DFT results

## chromous iodide, free-standing 2D crystal
PBE results
lattice parameter a: 3.946 Å
lattice parameter b: 7.855 Å
average nearest-neighbor distance ⟨dNN⟩: 2.744 Å
thickness d from the bottommost to the topmost atom: 3.264 Å

## orthorhombic Ni2GaAs (nickel gallium arsenide) in Pmn2_1, uniaxial strain ε = -1% along [010]
PBE results
lattice parameter a: 3.495 Å
lattice parameter b: 5.396 Å
length of lattice vector c: 5.858 Å
theoretical density: 7.879 g/cm^3
average nearest-neighbor distance ⟨dNN⟩: 2.365 Å
shortest bond length from Ni to its first coordination sphere: 2.330 Å

## beta-NaS in P63/mmc, -0.5% uniaxial strain along [0001]
PBE results
lattice parameter a: 4.510 Å
length of lattice vector c: 10.23 Å
theoretical density: 2.030 g/cm^3
average nearest-neighbor distance ⟨dNN⟩: 2.537 Å
shortest bond length from S to its first coordination sphere: 2.169 Å
largest S–ligand distance in the first coordination shell: 2.169 Å
experimental value: unstrained NaS (β, Li2O2 type, P63/mmc): density = 2.05 g/cm³; unstrained NaS (P63/mmc): a = 4.494, c = 10.228 Å (X-ray rotation and powder photographs)

## orthorhombic SrCoGe (strontium cobalt germanide) in P2_12_12_1
PBE results
lattice parameter a: 6.432 Å
lattice parameter b: 6.436 Å
length of lattice vector c: 6.446 Å

## orthorhombic EuGa2B2O7 in Cmcm
PBE+U results
lattice parameter a: 11.89 Å
lattice parameter b: 8.439 Å
length of lattice vector c: 5.818 Å

## tetragonal ordered Mg0.5Cd0.5Te in P-4m2, uniaxial strain ε = -1.6% along [001]
PBE results
lattice parameter a: 4.680 Å
length of lattice vector c: 6.428 Å
theoretical density: 4.623 g/cm^3
average nearest-neighbor distance ⟨dNN⟩: 2.826 Å
shortest bond length from Te to its first coordination sphere: 2.814 Å
largest Te–ligand distance in the first coordination shell: 2.864 Å

## tetragonal ordered BaHf0.5Zr0.5O3 in P4/mmm, uniaxial strain ε = +0.75% along [001]
PBEsol results
lattice parameter a: 4.166 Å
length of lattice vector c: 8.409 Å
theoretical density: 7.286 g/cm^3
average nearest-neighbor distance ⟨dNN⟩: 2.256 Å
shortest bond length from Hf to its first coordination sphere: 2.083 Å
largest Hf–ligand distance in the first coordination shell: 2.087 Å

## trigonal ordered AlIn0.5Ga0.5O3 in P-3m1, biaxially strained by -0.8% in the (0001) plane
PBE results
lattice parameter a: 3.167 Å
length of lattice vector c: 12.03 Å
theoretical density: 5.314 g/cm^3
average nearest-neighbor distance ⟨dNN⟩: 1.928 Å
shortest bond length from Ga to its first coordination sphere: 2.077 Å
largest Ga–ligand distance in the first coordination shell: 2.077 Å

## rhombohedral InBN2 in R3m, at a pressure of 4 GPa
PBE results
lattice parameter a: 3.059 Å
length of lattice vector c: 15.56 Å
theoretical density: 6.070 g/cm^3
average nearest-neighbor distance ⟨dNN⟩: 1.703 Å
shortest bond length from In to its first coordination sphere: 2.074 Å
largest In–ligand distance in the first coordination shell: 2.125 Å

## InAlPAs in Pmm2
PBE results
lattice parameter a: 4.109 Å
lattice parameter b: 4.138 Å
length of lattice vector c: 5.848 Å
theoretical density: 4.136 g/cm^3
average nearest-neighbor distance ⟨dNN⟩: 2.477 Å
shortest bond length from P to its first coordination sphere: 2.422 Å

## rhombohedral ordered Ge0.5Si2.5N4 in R-3m, biaxially strained by +1.6% in the (0001) plane
PBE results
lattice parameter a: 5.650 Å
length of lattice vector c: 13.64 Å
theoretical density: 4.295 g/cm^3
average nearest-neighbor distance ⟨dNN⟩: 1.847 Å
shortest bond length from Ge to its first coordination sphere: 1.981 Å
largest Ge–ligand distance in the first coordination shell: 1.981 Å

## perovskite cadmium metastannate
PBEsol results
lattice parameter a: 5.587 Å
lattice parameter b: 7.903 Å
length of lattice vector c: 5.469 Å
theoretical density: 7.677 g/cm^3
average nearest-neighbor distance ⟨dNN⟩: 2.102 Å
experimental value: a = 7.8 Å (perovskite, monoclinic pseudocubic cell, 8 formula units, on the paper's own axes), density = 7.615 g/cm³ (perovskite type, X-ray cell volume)

## orthorhombic ordered Ta0.5Nb0.5As0.5P0.5 in Imm2, at a pressure of 7.5 GPa
PBE results
lattice parameter a: 3.352 Å
lattice parameter b: 3.386 Å
length of lattice vector c: 11.41 Å
theoretical density: 9.742 g/cm^3
average nearest-neighbor distance ⟨dNN⟩: 2.533 Å
shortest bond length from P to its first coordination sphere: 2.504 Å

## GeSi2O6 in C222, -1.5% uniaxial strain along [001]
PBEsol results
lattice parameter a: 5.171 Å
lattice parameter b: 9.114 Å
length of lattice vector c: 5.582 Å
theoretical density: 2.838 g/cm^3
average nearest-neighbor distance ⟨dNN⟩: 1.629 Å
shortest bond length from Si to its first coordination sphere: 1.614 Å

## hexagonal ordered Hf0.5Ti0.5B2 in P6/mmm, uniaxial strain ε = +1.2% along [0001]
r2SCAN results
lattice parameter a: 3.077 Å
length of lattice vector c: 6.789 Å
theoretical density: 8.041 g/cm^3
average nearest-neighbor distance ⟨dNN⟩: 2.004 Å
shortest bond length from B to its first coordination sphere: 1.777 Å
largest B–ligand distance in the first coordination shell: 1.777 Å

## zinc-blende GaN in F-43m, at 2 GPa
PBEsol results
lattice parameter a: 4.481 Å
theoretical density: 6.181 g/cm^3
average nearest-neighbor distance ⟨dNN⟩: 1.940 Å
shortest bond length from Ga to its first coordination sphere: 1.940 Å
largest Ga–ligand distance in the first coordination shell: 1.940 Å
(V − V0)/V0: -1.024 %
experimental value: GaN (cubic, F-43m) at ambient pressure: a = 4.52 Å (300 K); GaN (zincblende, F-43m) at ambient pressure: density = 6.095 g/cm³

## rhombohedral ordered In0.2Ga0.8As in R3m, at a pressure of 8 GPa
PBEsol results
lattice parameter a: 3.928 Å
length of lattice vector c: 48.34 Å
theoretical density: 5.927 g/cm^3
average nearest-neighbor distance ⟨dNN⟩: 2.387 Å
shortest bond length from In to its first coordination sphere: 2.492 Å
largest In–ligand distance in the first coordination shell: 2.538 Å

## cinnabar-phase cadmium(II) telluride, biaxially strained by -0.75% in the (0001) plane
PBE results
lattice parameter a: 4.565 Å
length of lattice vector c: 10.54 Å
theoretical density: 6.288 g/cm^3
average nearest-neighbor distance ⟨dNN⟩: 2.876 Å
shortest bond length from Te to its first coordination sphere: 2.876 Å
largest Te–ligand distance in the first coordination shell: 2.884 Å
experimental value: unstrained CdTe (F-43m): density = 5.85 g/cm³ (300 K)

## monoclinic ordered Sn0.125Si0.875 in Cm
PBEsol results
lattice parameter a: 13.06 Å
lattice parameter b: 3.933 Å
length of lattice vector c: 6.828 Å
theoretical density: 3.032 g/cm^3
average nearest-neighbor distance ⟨dNN⟩: 2.371 Å
β (conventional cell): 99.91 degrees

## W4CS in I-4m2
PBE results
lattice parameter a: 4.566 Å
length of lattice vector c: 8.118 Å
theoretical density: 15.29 g/cm^3
average nearest-neighbor distance ⟨dNN⟩: 2.201 Å

## SnSi3C2Ge2 in P3m1
PBE results
lattice parameter a: 3.648 Å
length of lattice vector c: 12.10 Å
theoretical density: 4.433 g/cm^3
average nearest-neighbor distance ⟨dNN⟩: 2.099 Å

## tetragonal NaInTe2 (sodium indium telluride) in I4/mcm
PBE results
lattice parameter a: 8.402 Å
length of lattice vector c: 7.255 Å
theoretical density: 5.097 g/cm^3
average nearest-neighbor distance ⟨dNN⟩: 3.027 Å
experimental value: a = 8.33, c = 7.27 Å

## trigonal ZrV2SSe5 in P3m1, biaxially strained by -1.2% in the (0001) plane
PBE+D3(BJ) results
lattice parameter a: 3.432 Å
length of lattice vector c: 17.54 Å
theoretical density: 5.756 g/cm^3
average nearest-neighbor distance ⟨dNN⟩: 2.518 Å
shortest bond length from Se to its first coordination sphere: 2.499 Å
largest Se–ligand distance in the first coordination shell: 2.649 Å

## trigonal InGa3N3As in P3m1
PBE results
lattice parameter a: 3.496 Å
length of lattice vector c: 11.72 Å
theoretical density: 5.901 g/cm^3
average nearest-neighbor distance ⟨dNN⟩: 2.069 Å